First-principles data

When AlB2-type MnB2 (P6/mmm) is calculated with rev-vdW-DF2, the net spin moment is 0.00 μ_B/atom. As measured, it has a saturation moment per atom of 0.0833 μB (AlB2 type, bulk magnetic measurements).

When PdFe3N (No. 221) is calculated with SCAN, the net spin moment is 1.76 μ_B/atom.

We ran DFT-r2SCAN on CuAl2-type iron digermanide (biaxially strained by +0.8% in the (110) plane) and found that its net spin moment is 0.59 μ_B/atom.

When HfMnGe (P-62m) is calculated with TPSS, the net spin moment is 0.86 μ_B/atom.

We ran BLYP on SnMnLi2Se4 (No. 82) (biaxially strained by +3% in the (001) plane, cell otherwise fixed) and found that its net spin moment is 0.00 μ_B/atom.

When Pr2Sn2O5S2 (I4/mmm) is calculated with PBEsol+SOC, the net spin moment is 0.35 μ_B/atom.

When L12 Ni3Co (Pm-3m) is calculated with DFT-PBEsol, the net spin moment is 0.90 μ_B/atom. As measured, Ni3Co (alloy, Fm-3m) has a saturation moment per atom of 0.9625 μB (magnetic induction).

When Mn2F3I (Cm) is calculated with HSE06+D3 (remark: not the ground state), the net spin moment is 1.67 μ_B/atom.

We ran DFT-PBEsol on Pb2Mn (No. 140) (remark: not the ground state) and found that its net spin moment is 1.06 μ_B/atom.

We ran DFT-r2SCAN on Al3Rh2Mn (No. 123) (biaxially strained by -0.75% in the (001) plane) and found that its net spin moment is 0.43 μ_B/atom.

We ran DFT (LDA) on FeMn4 (I4/m) and found that its net spin moment is 0.00 μ_B/atom.

When W2CrFe (Fm-3m) is calculated with DFT-r2SCAN, the net spin moment is 0.48 μ_B/atom.

We ran r²SCAN-L on LiRuF6 (P312) (+1.2% biaxial strain in the (0001) plane) and found that its net spin moment is 0.38 μ_B/atom.

When IrMn3Hf2 (No. 166) is calculated with DFT-PBEsol (remark: not the ground state), the net spin moment is 0.32 μ_B/atom.

We ran SCAN+rVV10 on GaVF6 (No. 148) (lattice fixed to that of NiGaF6) and found that its net spin moment is 0.25 μ_B/atom.

We ran DFT-r2SCAN on FeNaO3 (No. 148) and found that its net spin moment is 0.00 μ_B/atom.